Calculated properties

Measurements on TaSi2 (P6422) find a volume of 14.47 Å³/atom (diffraction). According to WC, hexagonal tantalum disilicide has a volume of 14 Å³ per atom.
At the GFN1-xTB (tight binding) level, MoSSe in P3̄m1 (remark: doubtful: it relaxed to a cell whose proportions differ from the given one's by over 8%) shows a volume of 19 Å³ per atom.
In experiments on NaO (P-62m), the volume is 12.48 Å³/atom (diffraction). According to PBE, sodium peroxide in P4₂/mmc has a volume of 17 Å³ per atom.
According to revPBE, ordered Ba₀.₅Sr₀.₅ZrS₃ in P6̄m2 (under 1 GPa) has a volume of 26 Å³ per atom.
At the PET-OMat-S (machine-learned potential) level, HfZr₂VO₈ (hafnium zirconium vanadium oxide) in Pmm2 shows a volume of 11 Å³ per atom.
In experiments on Bi (R-3m), the volume is 35.38 Å³/atom (diffraction). At the PBEsol level, simple cubic bismuth shows a volume of 33 Å³ per atom.
At the PET-OMAD-S (machine-learned potential) level, InGa2SbAs2 in P3m1 shows a volume of 27 Å³ per atom.
According to PBE, SbFeO3 in R3m (+1.5% uniaxial strain along [0001]) has a volume of 14 Å³ per atom.
At the PBE+rVV10L level, Hf₂MoCN₂ in P3m1 (biaxial ε∥ = -1.5%, (0001) plane) shows a volume of 11 Å³ per atom.
When unstrained LiAlO2 (P41212) is measured, the volume is 10.43 Å³/atom (345 K, diffraction). According to rigid-ion Morse (force field), alpha-lithium aluminate (biaxial ε∥ = +2%, (0001) plane) has a volume of 8 Å³ per atom.
When CsCu2Br3 (Cmcm) is measured, the volume is 29.52 Å³/atom (diffraction). According to WC, CsCu₂Br₃ (cesium copper bromide) in Cmcm has a volume of 28 Å³ per atom.
At the PET-MAD-S 1.6 (machine-learned potential) level, GaAl₂BN₄ in Pm shows a volume of 9 Å³ per atom.
At the PBEsol level, LiAgClBr in P4/mmm (biaxial ε∥ = -1.2%, (100) plane) shows a volume of 20 Å³ per atom.
According to LDA, NaCuBr₂ (sodium copper bromide) in P4/mmm has a volume of 20 Å³ per atom.
At the MACE-MPA-0 (machine-learned potential) level, Al₈P₇N in R3m shows a volume of 19 Å³ per atom.
According to PET-OMAD-S (machine-learned potential), Ga3As2Sb in I-4m2 has a volume of 25 Å³ per atom.